{"compound": "BaMg2P2", "space_group": "I4/mmm", "method": "DFT (r2SCAN)", "density [g/cm³]": 3.413, "mean distance to the nearest neighbour [Å]": 2.772, "lattice constant a [Å]": 4.238, "lattice constant c [Å]": 13.43, "mean distance from the P site to its 4 nearest neighbours [Å]": 2.580}
{"compound": "Be₂SeTe₃Zn₂", "space_group": "Cm", "method": "DFT (r2SCAN)", "density [g/cm³]": 5.282, "mean distance to the nearest neighbour [Å]": 2.407, "lattice constant a [Å]": 13.43, "lattice constant b [Å]": 4.083, "lattice constant c [Å]": 7.100, "β of the conventional cell [°]": 99.57}
{"compound": "S₆Te₂V₃W", "space_group": "P3m1", "method": "r2SCAN+rVV10", "density [g/cm³]": 5.532, "mean distance to the nearest neighbour [Å]": 2.431, "lattice constant a [Å]": 3.278, "lattice constant c [Å]": 25.29, "mean distance from the V site to its 6 nearest neighbours [Å]": 2.426}
{"compound": "Nb₅W", "space_group": "Cmmm", "method": "DFT (r2SCAN)", "density [g/cm³]": 10.19, "mean distance to the nearest neighbour [Å]": 2.808, "lattice constant a [Å]": 4.659, "lattice constant b [Å]": 13.88, "lattice constant c [Å]": 3.265, "mean distance from the W site to its 8 nearest neighbours [Å]": 2.816}
{"compound": "CsO₂Tl", "space_group": "R3m", "method": "DFT (r2SCAN)", "density [g/cm³]": 8.281, "mean distance to the nearest neighbour [Å]": 2.508, "lattice constant a [Å]": 3.540, "lattice constant c [Å]": 20.46, "mean distance from the Cs site to its 6 nearest neighbours [Å]": 3.035}
{"compound": "MgHfO₃ (magnesium hafnate)", "space_group": "R3c", "method": "DFT (PBEsol)", "density [g/cm³]": 7.349, "mean distance to the nearest neighbour [Å]": 2.032, "lattice constant a [Å]": 5.263, "lattice constant c [Å]": 14.18, "mean distance from the Mg site to its 6 nearest neighbours [Å]": 2.126}
{"compound": "RbRhS₂", "space_group": "P3̄m1", "method": "DFT (r2SCAN)", "density [g/cm³]": 4.908, "mean distance to the nearest neighbour [Å]": 2.632, "lattice constant a [Å]": 3.680, "lattice constant c [Å]": 7.285, "mean distance from the Rb site to its 8 nearest neighbours [Å]": 3.363}
{"compound": "KGaH4", "space_group": "F-43m", "method": "DFT (r2SCAN)", "density [g/cm³]": 1.925, "mean distance to the nearest neighbour [Å]": 1.820, "lattice constant a [Å]": 7.302, "mean distance from the K site to its 12 nearest neighbours [Å]": 3.028}
{"compound": "TlGa3Te4S4", "space_group": "P1", "method": "hybrid DFT (HSE06)", "density [g/cm³]": 5.096, "mean distance to the nearest neighbour [Å]": 2.542, "lattice constant a [Å]": 6.632, "lattice constant b [Å]": 7.434, "lattice constant c [Å]": 7.752, "mean distance from Tl to its 2 nearest neighbours [Å]": 3.246}
{"compound": "Cu₇Ru", "space_group": "Fm3̄m", "method": "DFT (r2SCAN)", "density [g/cm³]": 9.579, "mean distance to the nearest neighbour [Å]": 2.557, "lattice constant a [Å]": 7.234, "mean distance from the Ru site to its 12 nearest neighbours [Å]": 2.557}
{"compound": "AsS₂", "space_group": "C2/m", "method": "r2SCAN+D3(BJ)", "density [g/cm³]": 3.726, "mean distance to the nearest neighbour [Å]": 2.169, "lattice constant a [Å]": 13.27, "lattice constant b [Å]": 3.695, "lattice constant c [Å]": 5.360, "β of the conventional cell [°]": 109.4}
{"compound": "BaAgSb", "space_group": "P63/mmc", "method": "DFT (PBEsol)", "density [g/cm³]": 6.681, "mean distance to the nearest neighbour [Å]": 3.045, "lattice constant a [Å]": 4.800, "lattice constant c [Å]": 9.144, "mean distance from the Ba site to its 14 nearest neighbours [Å]": 3.732, "observed": "a = 4.837, c = 9.177 Å (diffraction)"}